First-principles data

In experiments on ZrSe2 (P-3m1), the band gap is 1.12 eV (single crystal, optical absorption). At the HISS level, ZrSe2 [P21/m] shows a theoretical energy gap of 1.61 eV. At the hybrid DFT (HSE06) level, GaScN2 [R-3m] (at 7.5 GPa) shows a theoretical energy gap of 2.60 eV. At the DFT (r2SCAN) level, CdB2GeO6 [R-3] (on the lattice of MgB2GeO6) shows a theoretical energy gap of 5.24 eV. At the HISS+SOC level, Zr3MgN [Pm-3m] shows a theoretical energy gap of 0.00 eV. According to hybrid DFT (HSE06), Al4PAs2Sb [I-42m] (+3% uniaxial strain along [100]) has a theoretical energy gap of 1.72 eV. At the HSE12s level, EuB2 [I4/mmm] (on the lattice of EuC2) shows a theoretical energy gap of 0.00 eV. At the HSEsol+SOC level, SnTi2PbO6 [Amm2] shows a theoretical energy gap of 2.43 eV. When TaBiBa2O6 (R-3) is measured, the band gap is 3.2 eV (film, 40 nm, optical absorption). According to HISS, TaBiBa2O6 [R-3] (+1% biaxial strain in the (10-10) plane) (remark: doubtful: the cells may differ in a second way, such as a distortion that only some of them made, so their differences needn't come from the stated change) has a theoretical energy gap of 4.03 eV. According to optB88-vdW, Ti3SSe5 [P3m1] has a theoretical energy gap of 0.00 eV. At the DFT (PBEsol) level, Ba4H4At3I [I4mm] shows a theoretical energy gap of 2.40 eV. At the DFT (LDA) level, PbSr2S4 [P21/m] shows a theoretical energy gap of 0.69 eV. According to HSE12, Ag3PdNi [P2/m] (at 16 GPa) has a theoretical energy gap of 0.00 eV. According to DD-r2SCANH, Ca2Sn3O8 [C2/m] has a theoretical energy gap of 5.78 eV. According to PBEsol+DMFT, Pt2RhAl [P4/mmm] has a theoretical energy gap of 0.00 eV. At the BEEF-vdW level, Sr2SeH2 [P-3m1] shows a theoretical energy gap of 2.08 eV. According to hybrid DFT (HSE06), CoDySi3 [I4mm] has a theoretical energy gap of 0.00 eV. According to DFT (r2SCAN), SnMg2S3O [Cm] has a theoretical energy gap of 0.76 eV. According to HSE03, RbSi2N2I3 [Pmmn] (on the lattice of RbC2N2I3) has a theoretical energy gap of 0.00 eV. According to hybrid DFT (HSE06), SrLiSb [P4/nmm] has a theoretical energy gap of 1.30 eV. At the OFR2 level, L12 AlPt3 (-3.6% biaxial strain in the (001) plane, other dimensions held) shows a theoretical energy gap of 0.00 eV. At the PBE0 level, CdSiN2 [I-42d] (-2.25% biaxial strain in the (001) plane) shows a theoretical energy gap of 3.80 eV. According to hybrid DFT (HSE06), AlGa2InAs4 [Pmm2] (+0.8% biaxial strain in the (001) plane) has a theoretical energy gap of 1.22 eV. At the HSE06+D3(BJ) level, La4Sb2S3 [P-3m1] shows a theoretical energy gap of 0.67 eV. When Mg2GeO4 (spinel, Fd-3m) is measured, the optical gap is 5.1 eV (film, spectroscopic ellipsometry). At the hybrid DFT (HSE06) level, Mg2GeO4 [I-42d] shows a theoretical energy gap of 5.16 eV.